Calculated properties

NaEuTl2 [P4/mmm] by SevenNet-l3i5 (machine-learned potential) -> GH 8.73 GPa, VRH Young's modulus 23.28 GPa, elastic stiffness c11 32.03 GPa, elastic stiffness c12 19.84 GPa, elastic stiffness c13 17.87 GPa, elastic stiffness c33 34.10 GPa
zinc-blende GaN [F-43m] by MACE-MPA-0 (machine-learned potential) -> GH 97.85 GPa, VRH Young's modulus 242.0 GPa, elastic stiffness c11 222.1 GPa, elastic stiffness c12 118.5 GPa, elastic stiffness c44 149.6 GPa; vs observed: C11 285 GPa (4.7 K, picosecond acoustics); GaN (F-43m): Young's modulus 293 GPa (film, Berkovich nanoindentation), C12 149 GPa (film, 515 nm, 295 K, surface Brillouin scattering), C44 157.7 GPa (film, 515 nm, 295 K, surface Brillouin scattering); GaN (P63mc): shear modulus 118 GPa
CuLiSb [P6₃mc] by PET-OMAD-S (machine-learned potential) -> GH 24.17 GPa, VRH Young's modulus 64.67 GPa, elastic stiffness c11 114.6 GPa, elastic stiffness c12 53.70 GPa, elastic stiffness c13 45.51 GPa, elastic stiffness c33 86.52 GPa
Al₂BGaN₄ [P1] by PET-MAD-S 1.6 (machine-learned potential) (remark: doubtful: the cells may differ in a second way, such as a distortion that only some of them made, so their differences needn't come from the stated change) -> GH 116.7 GPa, VRH Young's modulus 292.7 GPa, highest Γ-point phonon frequency of the simulation cell 1298 cm-1, relative energy vs. Pm ordering -27.07 meV atom⁻¹, Poisson's ratio (Voigt–Reuss–Hill average) 0.254, longitudinal acoustic velocity (polycrystalline average) 9.416 km/s
antifluorite magnesium stannide [Fm3̄m] by r2SCAN -> GH 36.72 GPa, VRH Young's modulus 87.33 GPa, elastic stiffness c11 89.25 GPa, elastic stiffness c12 25.61 GPa, elastic stiffness c44 40.40 GPa; vs observed: shear modulus 34.2 GPa (Voigt average from measured stiffnesses), C11 82.4 GPa (300 K), C12 20.8 GPa, C44 36.6 GPa (300 K)
In2O [Pn-3m] by CHGNet 0.3.0 (machine-learned potential) -> GH 2.23 GPa, VRH Young's modulus 6.58 GPa, elastic stiffness c11 46.70 GPa, elastic stiffness c12 44.47 GPa, elastic stiffness c44 3.53 GPa, Poisson's ratio (Voigt–Reuss–Hill average) 0.476
wurtzite GeSi by PET-OMat-S (machine-learned potential) -> GH 51.93 GPa, VRH Young's modulus 125.4 GPa, energy relative to the P3m1 phase 5.35 meV atom⁻¹, Poisson's ratio (Voigt–Reuss–Hill average) 0.208, Vickers hardness (empirical model) 7.842 GPa, longitudinal acoustic velocity (polycrystalline average) 6.078 km/s
GeN₈Si₅ [Pm] by PBE -> GH 111.1 GPa, VRH Young's modulus 285.8 GPa, Poisson's ratio (Voigt–Reuss–Hill average) 0.286, Vickers hardness (empirical model) 16.77 GPa, longitudinal acoustic velocity (polycrystalline average) 10.27 km/s
MnCu2In [Fm-3m] by MACE-MPA-0 (machine-learned potential) -> GH 37.02 GPa, VRH Young's modulus 99.91 GPa, elastic stiffness c11 127.8 GPa, elastic stiffness c12 101.8 GPa, elastic stiffness c44 72.07 GPa, Poisson's ratio (Voigt–Reuss–Hill average) 0.349
CoGeNiSi [Pmn2₁] by SevenNet-l3i5 (machine-learned potential) -> GH 46.08 GPa, VRH Young's modulus 126.5 GPa
GeLi₄Se₆Si [Cm] by PET-OMat-S (machine-learned potential) -> GH 13.76 GPa, VRH Young's modulus 35.58 GPa, Poisson's ratio (Voigt–Reuss–Hill average) 0.293, longitudinal acoustic velocity (polycrystalline average) 3.683 km/s, vt (polycrystal) 1.992 km/s, Debye characteristic temperature from elastic data 229.4 K
CoFe₇ [Cmmm] by MACE-MPA-0 (machine-learned potential) -> GH 101.5 GPa, VRH Young's modulus 262.5 GPa, Poisson's ratio (Voigt–Reuss–Hill average) 0.293, longitudinal acoustic velocity (polycrystalline average) 6.632 km/s, vt (polycrystal) 3.585 km/s, Debye characteristic temperature from elastic data 522.8 K